Simulation summary

Compound; Space group; Case; Method; Volume [Å3/atom]; expt.
MgHfO3; R3c; -; MACE-MPA-0 (machine-learned potential); 11.7; -
ScInN2; R-3m, No. 166; -; PET-OMat-S (machine-learned potential); 12.3; -
beta-GaN; -; -; GFN1-xTB (tight binding); 12.9; GaN (P63mc): volume 11.52 Å³/atom (diffraction)
SnSSe; Cm, No. 8; -2% uniaxial strain along [010]; PBE+D3(BJ); 23.9; -
K4PtNi; R-3m, No. 166; +1% uniaxial strain along [1-100]; PBEsol; 36.1; -
W3Mo2N5; Cm, No. 8; -1% biaxial strain in the (100) plane; PBEsol; 9.9; -
GaBNP; P3m1, No. 156; -; PBE+D3; 11.9; -
InGaPSb; Pm, No. 6; -1.5% biaxial strain in the (001) plane; PBE; 27.6; -
Cr; Im-3m, No. 229; -; PBE; 11.6; volume 11.99 Å³/atom (diffraction)
FeCo2Ni; P4/mmm; -; EAM (force field); 11.2; -
CdZn5S6; Cm, No. 8; +1.6% biaxial strain in the (100) plane; PBE; 21.5; -
Zr4SSe6Te; P3m1, No. 156; -; PBE+D3(BJ); 24.5; -
HfSSe; P3m1, No. 156; +1.5% biaxial strain in the (0001) plane; vdW-DF; 26.4; -
Ge2Si2C; R3m, No. 160; -2% biaxial strain in the (0001) plane; GFN1-xTB (tight binding); 17.9; -
Ti3IrSi4; Pm; -1.5% uniaxial strain along [100]; LDA; 13.7; -
HgZnS2; P3m1; +0.5% biaxial strain in the (10-10) plane; PET-OMAD-S+D3(BJ) (machine-learned potential); 21.5; -